Formula & Space group & Case & Method & Remark & Result & lab value \\
\hline
Fe2AlB2 & Cmmm & - & MVS & - & average DOS within approximately ±0.4 eV of the Fermi level 0.290 states/eV per atom; near-E_F spin polarization -32.47 %; largest on-site spin moment 1.810 μB & ordered moment 1.4 μB (orthorhombic AlFe2B2 type, for Fe, neutron powder diffraction) \\
monoclinic ordered Hf1.5Zr0.5N & C2/m & neutral interstitial H, 36-atom cell & rev-vdW-DF2 & - & average DOS within approximately ±0.4 eV of the Fermi level 0.642 states/eV per atom & - \\
orthorhombic MgYbGe & Pnma & - & PBEsol & - & average DOS within approximately ±0.4 eV of the Fermi level 4.831 states/eV per atom & - \\
Hf2NbMn3 & P4/mmm & - & rVV10 & - & average DOS within approximately ±0.4 eV of the Fermi level 0.960 states/eV per atom; near-E_F spin polarization -32.78 %; largest on-site spin moment 1.376 μB & - \\
Mg2Au9Ag & P4/mmm & - & vdW-DF-C09 & - & average DOS within approximately ±0.4 eV of the Fermi level 0.282 states/eV per atom & - \\
Ta2MnFe & P4/mmm & Cu substituting for Mn, 1 in 8 & BEEF-vdW & - & average DOS within approximately ±0.4 eV of the Fermi level 0.669 states/eV per atom; near-E_F spin polarization 41.23 %; total spin moment per cell 6.35 μB; largest on-site spin moment 1.132 μB & - \\
CaNi5Al7 & Imm2 & neutral Al vacancy (next to 8 Al, 1 Ca and 5 Ni), 26-atom cell & r2SCAN & - & average DOS within approximately ±0.4 eV of the Fermi level 0.475 states/eV per atom & - \\
Pd8AuSn6 & R-3 & - & r2SCAN & - & average DOS within approximately ±0.4 eV of the Fermi level 0.358 states/eV per atom & - \\
orthorhombic Ni3Pd3Fe2 & Pmmm & neutral Ni antisite on the Pd site (next to 4 Fe, 6 Ni and 2 Pd), 32-atom cell & PBEsol & - & average DOS within approximately ±0.4 eV of the Fermi level 0.919 states/eV per atom; near-E_F spin polarization -60.68 %; total spin moment per cell 37.16 μB; largest on-site spin moment 3.127 μB & - \\
orthorhombic Ti5NbSi6 & Immm & Ge-for-Si substitution (site 1 of 3), 1 in 12 & PBEsol & - & average DOS within approximately ±0.4 eV of the Fermi level 0.599 states/eV per atom & - \\
PdAgSn4 & P4/mmm & - & LDA & doubtful & average DOS within approximately ±0.4 eV of the Fermi level 0.466 states/eV per atom & - \\
Ca3LaPd4 & P4/mmm & - & r2SCAN+SOC & - & average DOS within approximately ±0.4 eV of the Fermi level 0.353 states/eV per atom & - \\
BaIrP & P213 & B substituting for P, 1 in 8 & HISS & - & average DOS within approximately ±0.4 eV of the Fermi level 0.350 states/eV per atom & - \\
orthorhombic Ta3GeN & Cmcm & As-for-Ge substitution, 1 in 6 & HSE06 & - & average DOS within approximately ±0.4 eV of the Fermi level 0.341 states/eV per atom & - \\
orthorhombic BiIn2Pd8 & Cmmm & Zn-for-In substitution, 1 in 6 & r2SCAN+SOC & - & average DOS within approximately ±0.4 eV of the Fermi level 0.477 states/eV per atom & - \\
rhombohedral CrMo7 & R-3m & neutral Mo antisite on the Cr site, 32-atom cell & r2SCAN & - & average DOS within approximately ±0.4 eV of the Fermi level 0.646 states/eV per atom & - \\
Ge8Si5C3 & Cm & As substituting for Si (site 1 of 5), 1 in 15 & r2SCAN & - & average DOS within approximately ±0.4 eV of the Fermi level 0.143 states/eV per atom & - \\
tetragonal Pd5Ti3 & P4/mmm & Be-for-Pd substitution (next to 2 Pd and 8 Ti), 10% Be & r2SCAN & - & average DOS within approximately ±0.4 eV of the Fermi level 0.655 states/eV per atom & - \\
tetragonal Al2CoTa & P4/mmm & neutral Co vacancy, 32-atom cell & HSE06 & - & average DOS within approximately ±0.4 eV of the Fermi level 0.282 states/eV per atom & - \\
orthorhombic Au2TaNbZr & Cmcm & - & HSE12 & - & average DOS within approximately ±0.4 eV of the Fermi level 0.497 states/eV per atom; mixing enthalpy with respect to I4/mmm Nb2TaAu2 and I4/mmm Zr2TaAu2 -9.974 meV/atom & - \\
cubic Ag3Pt & Pm-3m & Ca-for-Ag substitution, 1 in 24 & r2SCAN & - & average DOS within approximately ±0.4 eV of the Fermi level 0.254 states/eV per atom & - \\
monoclinic In6AuPd5 & P2/m & neutral interstitial C, 24-atom cell & PBEsol & - & average DOS within approximately ±0.4 eV of the Fermi level 0.287 states/eV per atom & - \\
Hf2PdNi3Al2 & P-4m2 & neutral Ni-on-Hf antisite, 32-atom cell & SG4 & - & average DOS within approximately ±0.4 eV of the Fermi level 0.639 states/eV per atom & - \\
orthorhombic Fe4MnB2P & Fmmm & Ni-for-Mn substitution, 1 in 4 & r2SCAN & - & average DOS within approximately ±0.4 eV of the Fermi level 0.549 states/eV per atom; near-E_F spin polarization -27.78 %; total spin moment per cell 41.1 μB; largest on-site spin moment 2.760 μB & - \\
TiV2Ir & P42/mmc & neutral Ti vacancy, 32-atom cell & r2SCAN+SOC & - & average DOS within approximately ±0.4 eV of the Fermi level 0.824 states/eV per atom & - \\
monoclinic PbSnTi4Ta2 & C2 & - & r2SCAN & - & average DOS within approximately ±0.4 eV of the Fermi level 1.190 states/eV per atom; mixing enthalpy with respect to F4132 Ti6SnPb and F4132 Ta6SnPb 9.429 meV/atom & - \\
rhombohedral Ru2BiLaO6 & R3 & Pb-for-Bi substitution, 1 in 4 & r2SCAN+rVV10 & doubtful: the average over energy may be far from the value at the Fermi level itself, and can even change the other way & average DOS within approximately ±0.4 eV of the Fermi level 0.717 states/eV per atom & - \\
monoclinic Al2Ga3Sr3 & P21/m & - & r2SCAN & - & average DOS within approximately ±0.4 eV of the Fermi level 0.334 states/eV per atom & - \\
Hf4AlC2Se & P-6m2 & S substituting for Se, 1 in 4 & r2SCAN & - & average DOS within approximately ±0.4 eV of the Fermi level 0.229 states/eV per atom & - \\
Sr2Si2S5O & I4/mmm & - & r2SCAN & - & average DOS within approximately ±0.4 eV of the Fermi level 0.333 states/eV per atom & - \\
triclinic ordered Zr0.5Ti0.5MoC2 & P-1 & - & r2SCAN+SOC & - & average DOS within approximately ±0.4 eV of the Fermi level 0.325 states/eV per atom & - \\
trigonal W27TaTi8 & P3m1 & - & optB88-vdW & - & average DOS within approximately ±0.4 eV of the Fermi level 0.746 states/eV per atom & - \\